First-principles data

crystal; space group; case; experimental value; theory; remark; result
AlP₃; -; (101̄1)-cut slab, ~10 Å thick, outermost Al replaced by In; -; HISS; doubtful: this k-mesh is coarse for a metal; valence band maximum below the vacuum level 4.42 eV
Co3PtNi3; P63/m; (0001) surface, 4.1 Å film; -; MACE-MPA-0 (machine-learned potential); -; surface formation energy 1.87 J/m^2
AuPt; Cmmm; -; Au0.5Pt0.5 (alloy): band gap = 0 eV (metallic, no gap); HSEsol; -; computed bandgap energy 0.00 eV
GaPd₄Ba₂Sb₃; P4̄m2; neutral Sb vacancy (VSb) (4-fold site), 30-atom supercell, elemental reference states; -; r2SCAN; -; formation enthalpy 2.31 eV
alpha-quartz GeO₂; -; substitutional Zn on the Ge site (ZnGe), 1 out of 9; -; r2SCAN+rVV10; -; "total spin moment m_s of the cell 2 μ_B; maximum atom-resolved spin moment 0.479 μ_B"
Co₂La₂Mg(100); P4/mbm; 10.9 Å thick; -; HSEsol+SOC; doubtful: it includes the strain energy of another functional's geometry; surface formation energy 0.68 J/m^2
Al₂InNi₃; -; (110)-cut slab, around 8 Å in thickness, indices relative to the ordered structure's axes, outermost Al exchanged for Ga; -; HSE06; -; computed bandgap energy 0.00 eV
ZrAuIn; -; (10-10) film, about 12 Å thick (on the ordered crystal's own axes), with Pd for the outermost Au; -; r2SCAN; -; WF 3.77 eV
Cr₉Ta₄; R3̄m; neutral C interstitial (Cᵢ), Cr-rich case, periodic cell with 52 atoms; -; OFR2; doubtful: it includes the strain energy of another functional's geometry; formation enthalpy 0.10 eV
D022 Al₃Nb; -; substitutional Re on the Nb site (ReNb), 1 out of 9; -; rMS-RPBEl; -; DOS near E_F (about ±0.4 eV) 0.228 states/eV per atom
Zr₈Ti; P6/mmm; -; -; OFR2; -; atomic volume 21.9 Å³ per atom
Al₂AgMn; P4/mmm; -; -; optB88-vdW; -; "DOS near E_F (about ±0.4 eV) 0.484 states/eV per atom; spin polarization near E_F -13.31 %; maximum atom-resolved spin moment 2.275 μ_B"
MoWTa₆(100); I4/mmm; 9.1 Å thick; -; r2SCAN; -; DOS near E_F (about ±0.2 eV) 0.893 states/eV per atom
TiNb₃Hf₂C₆(110); C2/m; 9.0 Å thick; -; PET-OMat-S (machine-learned potential); -; surface formation energy 2.19 J/m^2
BaGaAlTe4; P4/nbm; -; -; BEEF-vdW; -; hole effective mass m_h* harmonically averaged over directions 0.690 m₀
AlCuAg(001); P2₁/m; 8.2 Å thick; -; WC; -; DOS near E_F (about ±0.2 eV) 0.275 states/eV per atom
PdGd₂BaO₅(101); P4/mbm; 8.7 Å thick; -; PBEsol; -; CBM depth below vacuum 3.35 eV
Al₂Ga₃P₄Sb; Imm2; -; -; PBEsol; -; atomic volume 21.8 Å³ per atom
Pd₅Co₅Fe₂; C2/m; -; -; PBEsol; -; mean separation ⟨d⟩ between palladium and its 12 closest neighbors 2.619 Å
ScAl4N5; Cm; Si substituting for N (site 4 of 5), 1 in 15; Al0.8Sc0.2N (alloy, P63mc): band gap = 5.0 eV (film, absorption edge from spectroscopic ellipsometry); DD-r2SCANH; doubtful; computed widest gap in the density of states around E_F 1.984 eV
AlNiRuMg(110); F4̄3m; 16.8 Å thick; -; PBEsol; -; surface formation energy 2.02 J/m^2
ramsdellite TiO₂; Pnma; substitutional Mg on the Ti site (MgTi), 1 out of 8; -; PBEsol; -; ΔE_sub 6.09 eV
Ca2Nb4IrPt3; Amm2; -; -; r2SCAN; doubtful: it relaxed to a cell whose proportions differ from the given one's by over 8%; atomic volume 21.2 Å³ per atom
Bi₂SbTe(112̄0); R3̄m; 11.5 Å thick; -; SOGGA; doubtful: it includes the strain energy of another functional's geometry; surface formation energy 0.39 J/m^2
NbZn2Ga; P4/mmm; neutral Ga-on-Nb antisite, 32-atom cell; -; r2SCAN; -; "mean radial displacement of the defect's first coordination shell (positive outward) -0.003 Å; largest displacement magnitude among host-lattice atoms 0.021 Å"
Y3PtPd2In3; P31m; neutral Y vacancy, 27-atom cell; -; r2SCAN; -; DOS near E_F (about ±0.4 eV) 0.608 states/eV per atom
InY₂P; R3̄m; -; -; PBEsol; -; computed bandgap energy 0.00 eV
rock-salt ScS; Fm-3m; Cu substituting for Sc, 1 in 16; -; LDA; -; DOS near E_F (about ±0.4 eV) 0.508 states/eV per atom
Hg₃MgSTe₃; Amm2; -; -; r2SCAN; -; ΔE_f -0.41 eV per atom
Cu₂AsCl(112̄0); P3m1; 6.6 Å thick; -; BLYP; doubtful: it includes the strain energy of another functional's geometry; surface formation energy -0.14 J/m^2
YCu3Ga2; P6/mmm; Sn substituting for Ga, 1 in 12; -; r2SCAN; -; DOS near E_F (about ±0.4 eV) 0.420 states/eV per atom
Zn₂CuPd₉; P4/mmm; -; -; HISS; -; DOS near E_F (about ±0.4 eV) 0.591 states/eV per atom